First-principles data

| formula | space group | case | observed | functional | remark | result |
|---|---|---|---|---|---|---|
| In2Ga3Al3N8 | Pm | +3.38% shear strain between [001] and [010] | - | MACE-MPA-0 (machine-learned potential) | - | energy relative to the unstrained structure 2.963 meV atom⁻¹; shear stress 2.275 GPa |
| TaNb3P4 | Cmmm | - | - | RPBE | - | electronic DOS in a window of about ±0.2 eV centered on the Fermi energy 0.733 states/eV per atom |
| Al5P3N2 | R3m | - | - | PBE | - | volumetric mass density 2.587 g/cm3; average nearest-neighbor distance ⟨d_NN⟩ 2.101 Å; unit-cell edge length a 3.573 Å; c-axis lattice parameter 44.56 Å; avg. NN distance at the N site (4 neighbors) 2.071 Å |
| Ga2Al2N3As | P3m1 | +1.2% shear strain between [0001] and [1-100] | - | PBE | - | energy relative to the unstrained structure 0.333 meV atom⁻¹; shear stress 0.642 GPa |
| Mg2CdZnO4 | Pm | +0.8% biaxial strain in the (001) plane | - | r2SCAN | - | energy relative to the unstrained structure 0.798 meV atom⁻¹; mean in-plane normal stress in the tension-positive convention 1.247 GPa |
| Sc2GaAlO6 | P-6m2 | - | - | r2SCAN | doubtful: it includes the strain energy of another functional's geometry | formation energy per atom -3.30 eV per atom |
| CuFeP2O7 | C2 | - | - | PBEsol | - | volume 10.8 A^3/atom |
| rhombohedral B4C | R-3m | - | band gap = 2.09 eV (optical measurements) | HSE06 | - | theoretical direct gap E_g,dir 2.527 eV |
| WO3 (tungstic oxide) | Pbca | -1% uniaxial strain along [001] | unstrained WO3 (P21/c): volume = 13.22 Å³/atom (diffraction) | PBE | - | volume 14.3 A^3/atom |
| LaScAl2O6 | P4/mmm | at 5 GPa | - | PBE | - | unit-cell edge length a 3.711 Å; c-axis lattice parameter 7.407 Å; volumetric mass density 5.435 g/cm3; average nearest-neighbor distance ⟨d_NN⟩ 1.989 Å; shortest O–neighbor distance in the first coordination shell 1.792 Å; longest O bond length in the first coordination shell 1.912 Å |
| ZrSnSe2Te2 | P2/m | on the lattice of ZrPtSe2Te2 | - | PBE+D3(BJ) | - | theoretical band gap 0.00 eV |
| Y4Sc2InGaN8 | Pm | - | - | r2SCAN | - | theoretical band gap 1.16 eV |
| HfSSe | P3m1 | +1.5% shear strain between [1-100] and [11-20] | - | LDA | - | lowest Γ-point phonon frequency excluding acoustic modes (imaginary reported as negative) 108.8 cm^-1 |
| YSc2InN4 | R-3m | -1% biaxial strain in the (10-10) plane | - | PBEsol | - | m_h* (harmonic average over directions) 0.402 m0; energy relative to the unstrained structure 3.362 meV atom⁻¹; mean in-plane normal stress in the tension-positive convention -4.240 GPa |
| Ba3HfSn2O9 | Cmmm | - | - | r2SCAN | - | theoretical direct gap E_g,dir 3.220 eV |
| HfTiN2Cl2 | - | sheet, on the lattice of HfZrN2Cl2 | - | PBE | doubtful | IP 7.21 eV |
| W4GeSi7 | Pm | +0.8% biaxial strain in the (001) plane | - | MACE-MPA-0 (machine-learned potential) | - | volume 13.9 A^3/atom |
| D022 TiAl3 | I4/mmm | - | - | PBEsol | - | electronic DOS in a window of about ±0.2 eV centered on the Fermi energy 0.431 states/eV per atom; Fermi velocity averaged over the Fermi surface 4.634 10⁵ m/s; energy per atom referenced to the C2/m structure -249.2 meV atom⁻¹ |
| Na3Cl2F | I4/mmm | - | - | SevenNet-0+D3(BJ) (machine-learned potential) | - | formation energy per atom -2.19 eV per atom |
| 1T-HfS2 | P-3m1 | - | - | HSE06 | - | theoretical direct gap E_g,dir 2.693 eV |
| Ga4Al3As7 | Cm | Cm order with 48% unlike pairs | - | MACE-MPA-0 (machine-learned potential) | - | formation energy per atom -0.41 eV per atom |
| Cd2HfO4 | Pbam | - | - | SevenNet-l3i5 (machine-learned potential) | - | Voigt–Reuss–Hill shear modulus 43.24 GPa; Young's modulus E in the Hill approximation 114.7 GPa |
| Ru4Ge3Si | R3 | +1% biaxial strain in the (0001) plane | - | r2SCAN | - | volume 14.2 A^3/atom |
| WTiC2 | P-6m2 | - | - | PBE | - | volumetric mass density 8.810 g/cm3; average nearest-neighbor distance ⟨d_NN⟩ 2.085 Å; unit-cell edge length a 3.611 Å; c-axis lattice parameter 4.268 Å; avg. NN distance at the Ti site (4 neighbors) 2.097 Å |
| Nb | Im-3m | at 2 GPa | Nb (Im-3m) at ambient pressure: volume = 18.56 Å³/atom (diffraction) | EAM (force field) | - | volume 17.9 A^3/atom |
| TaNb4N5 | Cm | -3% biaxial strain in the (001) plane | - | PBEsol | - | electronic DOS in a window of about ±0.2 eV centered on the Fermi energy 0.107 states/eV per atom; energy relative to the unstrained structure 47.07 meV atom⁻¹; mean in-plane normal stress in the tension-positive convention -24.81 GPa |
| SnSi3 | Fmm2 | - | - | vdW-DF-cx | - | volume 24.7 A^3/atom |
| Ti2Ni2AlP | R3m | on the lattice of Ti2Pt2AlP | - | GW (G0W0 from PBE) | - | theoretical band gap 0.66 eV |
| In2PAs | Pmm2 | +3% biaxial strain in the (001) plane | - | PBEsol | - | longest P bond length in the first coordination shell 2.588 Å; ε_zz (z normal to the (001) plane) -3.433 % |
| Sr3Si2Sb4 | C2/c | - | - | LAK | doubtful | conduction-band effective mass 0.54 m0 |
| CoNi2Si6 | P-3m1 | -3% biaxial strain in the (0001) plane | - | PBEsol | - | electronic DOS in a window of about ±0.2 eV centered on the Fermi energy 0.140 states/eV per atom; energy relative to the unstrained structure 29.22 meV atom⁻¹; mean in-plane normal stress in the tension-positive convention -13.17 GPa |
| Sb2STe2 | R3m | at 3 GPa | - | PBE+D3 | without LO-TO splitting | highest optical phonon frequency at Γ 213 cm^-1 |